Calculations on IrCuF<sub>8</sub> (Imm2, orthorhombic) (-0.75% uniaxial strain along [100]) with DFT (PBE) yield a largest spin moment on one atom of 1.182 μB.
With r2SCAN+D3(BJ), we obtain for rock-salt gadolinium(III) nitride (+0.5% biaxial strain in the (110) plane) a largest spin moment on one atom of 6.791 μB. Experiment gives GdN (Fm-3m) an ordered moment of 7 μB (film, 79.4 nm, for Gd, SQUID saturation magnetisation).
With DFT-LDA, we obtain for TiBr2 (Fm-3m) a largest spin moment on one atom of 1.940 μB.
Calculations on Cd3MnTe4 (Pmm2) (+1.5% biaxial strain in the (001) plane) with B3LYP yield a largest spin moment on one atom of 4.433 μB.
Calculations on manganese monotelluride (R-3m, rhombohedral) with WC+U yield a largest spin moment on one atom of 4.430 μB. As measured, MnTe (NiAs type, P63/mmc) has an ordered moment of 5 μB (for Mn).
With r2SCAN+rVV10, we obtain for CrPCl (P3m1) (on the lattice of CrAsCl) a largest spin moment on one atom of 2.634 μB.
Calculations on LiMnTiF<sub>6</sub> (P321, trigonal) with PBE+U yield a largest spin moment on one atom of 4.680 μB.
Calculations on MnPbO<sub>4</sub> (Cmmm, orthorhombic) with DFT (PBE) yield a largest spin moment on one atom of 2.773 μB.
With HSE03, we obtain for HoNiSb (F-43m, cubic) a largest spin moment on one atom of 3.574 μB.
Calculations on Pb2ZrRuO6 (P4/mmm) with AM05 (remark: doubtful) yield a largest spin moment on one atom of 0.561 μB.
Calculations on Sr<sub>3</sub>CoRhO<sub>6</sub> (C2/c, monoclinic) with PBE+U yield a largest spin moment on one atom of 2.630 μB.
Calculations on Li2FeO3 (Cmc21) with r2SCAN+rVV10 yield a largest spin moment on one atom of 3.054 μB.
With PBEsol+U, we obtain for MgCo7O8 (P3m1) (remark: not the ground state) a largest spin moment on one atom of 2.744 μB.
Calculations on Li<sub>12</sub>Mn<sub>4</sub>SO<sub>11</sub> (Amm2, orthorhombic) (+3% biaxial strain in the (010) plane) with DFT (r2SCAN) (remark: not the ground state) yield a largest spin moment on one atom of 3.079 μB.
With PBE+U, we obtain for Ba3AgVO6 (R-3c) a largest spin moment on one atom of 0.000 μB.
Calculations on Sc<sub>2</sub>Co<sub>3</sub>Si<sub>5</sub> (C2/c, monoclinic) with DFT (PBE) yield a largest spin moment on one atom of 0.240 μB.
With PBE+U, we obtain for Ca<sub>3</sub>YFeO<sub>6</sub> (R-3c, rhombohedral) a largest spin moment on one atom of 4.220 μB.
With PBE+U, we obtain for CoCrO<sub>3</sub> (R3c, rhombohedral) a largest spin moment on one atom of 2.940 μB.
Calculations on V<sub>2</sub>RhPd<sub>2</sub>Sn (P-3m1, trigonal) with DFT (PBE) yield a largest spin moment on one atom of 1.820 μB.
Calculations on GdNiAl<sub>4</sub> (Cmcm, orthorhombic) with PBE+U yield a largest spin moment on one atom of 6.920 μB.
With DFT (PBEsol), we obtain for manganous sulfide (R-3m, rhombohedral) (+1.6% biaxial strain in the (0001) plane) a largest spin moment on one atom of 4.068 μB, an energy relative to the unstrained cell of 3.259 meV/atom and a mean in-plane stress, positive in tension of 2.191 GPa. In the lab, unstrained MnS (α, Fm-3m) shows an ordered moment of 5 μB (for Mn, 4.2 K).
Calculations on BaSrMn2O6 (P-6m2) (-1.2% uniaxial strain along [1-100]) with rSCAN (remark: not the ground state) yield a largest spin moment on one atom of 2.783 μB.
Calculations on V7Co6B2C6 (P6/m) with DFT (PBE) yield a largest spin moment on one atom of 2.070 μB.
With HSE06+D3(BJ)-ATM, we obtain for TiVO<sub>4</sub> (Cmmm, orthorhombic) a largest spin moment on one atom of 0.793 μB.